| formula | symmetry | case | theory | remark | result | experiment |
|---|---|---|---|---|---|---|
| NdB3C3 | Pm-3n | (221) surface plane | DFT (r2SCAN) | may be polar | surface energy 1.02 J/m2 | - |
| TiTaAl2 | I4/mmm | - | DFT (r2SCAN) | - | shear modulus 81 GPa; Young's modulus 205 GPa | - |
| Mg2RuBr6 | P-31m | - | DFT (r2SCAN) | - | shear modulus 9 GPa; Young's modulus 22 GPa | - |
| HgIn2Se2S2 | F-43m | - | r2SCAN+rVV10 | - | bulk modulus 68 GPa | - |
| Er2RuSn2SiTe | P4/nmm | - | DFT (r2SCAN) | 4f moments left out | net magnetic moment 0.00 μB/atom | - |
| RbIrO3 | P63/mmc | - | hybrid DFT (HSE06) | - | theoretical band gap 1.36 eV | - |
| Nb3IrAl2 | P6/mmm | (22-41) surface plane | DFT (r2SCAN) | - | surface energy 2.41 J/m2 | - |
| TiSn2O4 | P42/mbc | - | DFT (PBEsol) | - | net magnetic moment 0.00 μB/atom | - |
| Ti2Au2C | P-3m1 | - | DFT (r2SCAN) | - | net magnetic moment 0.00 μB/atom | - |
| FeVSi2O6 | Pna21 | - | r2SCAN+U | - | density 3.87 g/cm³ | - |
| PbBiAl2O5F | P4/m | - | DFT (r2SCAN) | - | formation energy -2.41 eV/atom | - |
| Hf5Ge3B | P63/mcm | - | DFT (r2SCAN) | - | density 12.00 g/cm³; energy above competing phases 10 meV/atom; cohesive energy 6.32 eV/atom; states at Fermi level 0.53 per eV per atom | - |
| CuHgBeAlTe4 | Pc | interstitial H | r2SCAN+rVV10, against HSE06's band edges | - | defect's deepest level, from the nearer band edge 0.62 eV; defect's donor level, below the conduction-band bottom 1.22 eV; defect's acceptor level, above the valence-band top 0.62 eV; formation energy of interstitial H⁺ at the valence-band top 1.20 eV | - |
| Au5Bi2Sb4 | P-3m1 | (0001) surface plane | r2SCAN+D4 | - | work function 4.45 eV | - |
| CaCeAlSiO6 | R3 | - | r2SCAN+U | the magnetic order is undecided | net magnetic moment 0.10 μB/atom | - |
| spinel lithium orthomolybdate | - | - | r2SCAN+U+rVV10 | - | volume 10.5 Å³/atom | Li2MoO4 (R-3): volume = 13.49 Å³/atom (150 K, diffraction) |